We ran r2SCAN meta-GGA on anti-NiAs-type niobium mononitride (at 2.5 gigapascals) and found that its K$_{0}$ is 345 GPa. In experiments on NbN (hexagonal epsilon-NbN, P63/mmc) at ambient pressure, the bulk modulus is 360 GPa (powder, synchrotron XRD in diamond-anvil cell).
We ran HSE06 hybrid DFT on hexagonal TaAl$_{2}$ (space group P6$_{2}$22, No. 180) (at 10 gigapascals) and found that its lowest optical phonon frequency at Γ (imaginary shown as negative) is -74.45 1/cm.